α-Ti [P63/mmc], -3.6% biaxial strain parallel to (0001) / DFT (r2SCAN) / density of states N(E) averaged over approximately E_F ± 0.2 eV: 0.894 states/eV per atom / Drude ħω_p (rms average over x, y and z): 3.725 eV / Drude plasma frequency for light polarized in the basal plane: 3.545 eV / bare c-axis plasma frequency ω_p,c: 4.062 eV / bulk resistivity × MFP, directional mean: 12.89 10⁻¹⁶ Ω m² / resistivity–mean free path product in the basal plane: 14.74 10⁻¹⁶ Ω m²; vs measured: unstrained Ti (P63/mmc): plasma energy = 2.52 eV (Drude fit by eye to infrared optical constants)
TaMo2N3 [P-62m] / DFT (LDA) / density of states N(E) averaged over approximately E_F ± 0.2 eV: 0.526 states/eV per atom
B2 ScRu [Pm-3m], -1% biaxial strain in the (001) plane / DFT (PBEsol) (remark: doubtful: the k-mesh, or the interpolation on it, may be too coarse) / room-temperature resistivity: 7.7 μΩ cm
AlB2-type YB2 [P6/mmm] / DFT (PBEsol) / resistivity–mean free path product in the basal plane: 10.19 10⁻¹⁶ Ω m² / bulk resistivity × MFP, c direction: 14.18 10⁻¹⁶ Ω m²
antifluorite Mg2Si / WC / cell volume per atom: 21.5 Å³ per atom; vs measured: volume = 21.22 Å³/atom (diffraction)
Ta2NbCN2 [Amm2] / DFT (PBE) / cell volume per atom: 11.7 Å³ per atom
L10 TiGa / DFT (PBEsol) / Debye temperature derived from elastic moduli: 459.2 K
BaAu2S2 [I4/mmm] / DFT (PBEsol) / density of states N(E) averaged over approximately E_F ± 0.2 eV: 0.041 states/eV per atom
bcc Na / LDA (VWN) / density of states N(E) averaged over approximately E_F ± 0.2 eV: 0.457 states/eV per atom / mean Fermi speed: 10.71 10⁵ m/s / Drude ħω_p (rms average over x, y and z): 6.040 eV / bulk resistivity × MFP, directional mean: 14.00 10⁻¹⁶ Ω m²; vs measured: plasma energy = 5.7 eV (Drude fit to optical data)
CaCuO2 [P4/mmm] / DFT (r2SCAN) / resistivity–mean free path product in the basal plane: 12.42 10⁻¹⁶ Ω m² / bulk resistivity × MFP, c direction: 941.5 10⁻¹⁶ Ω m²
MgZn2S3 [I-4m2] / DFT (PBEsol) / length of lattice vector a: 3.849 Å / cell length c: 16.44 Å / density ρ: 3.425 g/cm3 / average nearest-neighbour interatomic distance: 2.348 Å
GaAl2N3 [I4/mmm], +2% uniaxial strain along [100] / revTPSS (remark: doubtful) / hole effective mass (harmonic mean over directions): 0.697 m_0
Cs2AgSbCl6 double perovskite [Fm-3m] / PET-OMAD-S (machine-learned potential) / cell volume per atom: 29.6 Å³ per atom; vs measured: volume = 30.32 Å³/atom (213 K, diffraction)
GaBP2 [P3m1], +3.6% biaxial strain parallel to (0001) / HSE06@PBE / calculated direct gap E_g,dir: 1.427 eV
ordered Ga0.5Al0.5N [P3m1] / DFT (PBE) / electron effective mass m*: 0.23 m_0
B20 CoSi [P213], pressurized to 1.5 GPa / PET-OMAD-S (machine-learned potential) (remark: without LO-TO splitting) / maximum zone-center phonon frequency (no LO-TO splitting): 440 cm⁻¹; vs measured: CoSi (P213) at ambient pressure: highest zone-centre phonon = 420 cm⁻¹ (single crystal, infrared reflectivity)
NaNCO [R3m], +1.5% biaxial strain parallel to (0001) / DFT (r2SCAN) / electron effective mass m*: 0.63 m_0
LiScS2 [R-3m], pressurized to 2 GPa / DFT (PBEsol) (remark: without LO-TO splitting) / maximum zone-center phonon frequency (no LO-TO splitting): 375 cm⁻¹
ordered Hf0.25Ti0.75N [P4/mmm] / DFT (PBEsol) / density of states N(E) averaged over approximately E_F ± 0.2 eV: 0.404 states/eV per atom
YP [Fm-3m] / DFT (PBEsol) / λ_e-ph: 0.105 / electronic mean free path ℓ at 300 K: 30.68 nm
hexagonal Li3Sb [P63/mmc] / revPBE / electron effective mass m*: 0.28 m_0
hexagonal La2O2S [P-3m1] / DFT (r2SCAN) / hole effective mass (harmonic mean over directions): 1.583 m_0
CrB-type ScSi / DFT (PBEsol) / enthalpy of formation: -0.91 eV atom⁻¹
Pd3Cu3Sn2 [P-6m2], on the lattice of Ni3Cu3Sn2 / DFT (PBEsol) / average nearest-neighbour interatomic distance: 2.603 Å / ⟨d_NN⟩ (Pd site, 12-fold coordination): 2.638 Å